1. Sc<sub>3</sub>YS<sub>4</sub> (Pm-3m): PET-OMAD-S (machine-learned potential) shear modulus (VRH average) 51.94 GPa, VRH-averaged elastic modulus E 133.6 GPa, Γ-point frequency of the computational cell's topmost phonon branch 377.0 cm^-1, E<sub>mix</sub> (ref. YS and ScS, both Fm-3m) 32.54 meV/atom, Poisson's ratio ν<sub>H</sub> in the Hill approximation 0.286, speed of sound (longitudinal, polycrystalline) 6.535 km/s
2. CaLiP (P6<sub>3</sub>/mmc): MACE-MPA-0 (machine-learned potential) B<sub>0</sub> 46 GPa
3. L12 Co<sub>3</sub>Pt: WC B<sub>0</sub> 249 GPa
4. Hf<sub>2</sub>C (R-3m): DFT (r2SCAN) (remark: doubtful: two programs disagree under PBEsol) cell volume per atom 16.3 Å^3/atom
5. Ir<sub>2</sub>CaSiGe (I4mm): PET-OMat-S (machine-learned potential) second-order elastic constant C<sub>44</sub> 64.98 GPa, Poisson's ratio ν<sub>H</sub> in the Hill approximation 0.252, speed of sound (longitudinal, polycrystalline) 4.781 km/s, aggregate shear-wave velocity V<sub>S</sub> 2.752 km/s, θ<sub>D</sub> from elastic constants 349.6 K
6. La3ZrO (Pm-3m): DFT (r2SCAN) λ 0.694, electron mean free path (EMFP) at room temperature 2.866 nm
7. SnHgAg<sub>2</sub>S<sub>2</sub>Se<sub>2</sub> (Fmm2): PET-OMat-S (machine-learned potential) (remark: without LO-TO splitting) maximum zone-center phonon frequency (no LO-TO splitting) 288 cm^-1
8. InBa<sub>2</sub>O<sub>3</sub>F (P4/nmm), +2% biaxial strain parallel to (001): DFT (r2SCAN) E(ε) − E(0) 6.621 meV/atom, avg. in-plane stress (+ = tension) 2.957 GPa
9. In<sub>2</sub>La<sub>4</sub>CaSrN<sub>2</sub> (I4/mmm): DFT (PBEsol) cell volume per atom 25.8 Å^3/atom
10. In<sub>2</sub>Pt<sub>2</sub>CdMg (P-4m2), -1% biaxial strain parallel to (001): DFT-LDA electronic density of states near the Fermi level (within about 0.2 eV) 0.406 states/eV per atom
11. Cu<sub>3</sub>Au (Pmmm): EAM (force field) B<sub>0</sub> 119 GPa; vs lab value: Cu3Au (Pm-3m): bulk modulus 152 GPa
12. GaAg<sub>2</sub>BS<sub>4</sub> (I-4): PET-OMAD-S (machine-learned potential) shear modulus (VRH average) 22.10 GPa, VRH-averaged elastic modulus E 60.84 GPa, second-order elastic constant C<sub>11</sub> 111.9 GPa, second-order elastic constant C<sub>12</sub> 73.12 GPa, second-order elastic constant C<sub>13</sub> 69.75 GPa, second-order elastic constant C<sub>33</sub> 95.00 GPa